Calculated properties

We ran r2SCAN on orthorhombic Pb$_{5}$Mg (space group No. 63) and found that its average volume per atom is 31.7 A^3/atom.

When monoclinic SnNi$_{2}$Sc$_{2}$Te (space group No. 5) is calculated with PBE, the average volume per atom is 19.2 A^3/atom.

We ran r2SCAN+U on NaUO2Br2 (space group Amm2) and found that its average volume per atom is 25.6 A^3/atom.

When tetragonal TcInO$_{4}$ (space group No. 88) is calculated with r2SCAN, the average volume per atom is 16.2 A^3/atom.

When tetragonal La$_{3}$Ca$_{3}$Sb$_{4}$ (space group No. 129) is calculated with r2SCAN, the average volume per atom is 33.2 A^3/atom.

When cubic SnNi$_{4}$Zr (space group No. 216) is calculated with r2SCAN, the average volume per atom is 13.5 A^3/atom.

We ran r2SCAN on pseudo-hollandite Cr$_{5}$TlSe$_{8}$ and found that its average volume per atom is 21.7 A^3/atom. As measured, it has a volume of 20.76 Å³/atom (diffraction).

When triclinic ordered W$_{0.5}$Mo$_{0.5}$O$_{3}$ (space group No. 1) is calculated with r2SCAN, the average volume per atom is 13.5 A^3/atom.